First-principles data

Formula & Symmetry & System & Theory & Result & observed \\
\hline
hexagonal RuNiP & P$\bar{6}$2m & - & r2SCAN meta-GGA & density of states within about 0.2 eV of the Fermi level 0.737 states/eV per atom & - \\
trigonal HgCd$_3$SeTe$_3$ & P3m1 & - & HSE06 hybrid DFT & energy of formation -0.55 eV/atom & - \\
trigonal Zr$_2$Se$_3$Te & P3m1 & - & rev-vdW-DF2 & volume 26.8 Å³/atom & - \\
trigonal H$_2$Mg$_2$O$_3$ & P$\bar{3}$m1 & - & RPA@r2SCAN & energy of formation -2.21 eV/atom & - \\
orthorhombic ScHf$_2$N$_3$ & Immm & - & AM05 & volume 11.2 Å³/atom & - \\
Mg2Co3Ga & R-3m & +1% biaxial strain in the (0001) plane & AM05 & density of states within about 0.2 eV of the Fermi level 0.975 states/eV per atom; spin polarisation near the Fermi level -56.81 %; largest spin moment on one atom 1.320 μB & - \\
tetragonal MgSnN$_2$ & I4$_1$/amd & - & HSE06 hybrid DFT & computed smallest direct gap 3.213 eV; hole mass (harmonic mean over directions) 0.814 m_e; shear modulus (Hill average) 135.8 GPa; Young's modulus (Hill average) 324.3 GPa; elastic constant C11 318.8 GPa; elastic constant C12 113.3 GPa & MgSnN2 (alloy, Fm-3m): band gap = 2.3 eV \\
hexagonal Cd$_3$S$_2$Se & P6$_3$mc & - & r2SCAN+D3(BJ)-ATM & volume 26.2 Å³/atom & - \\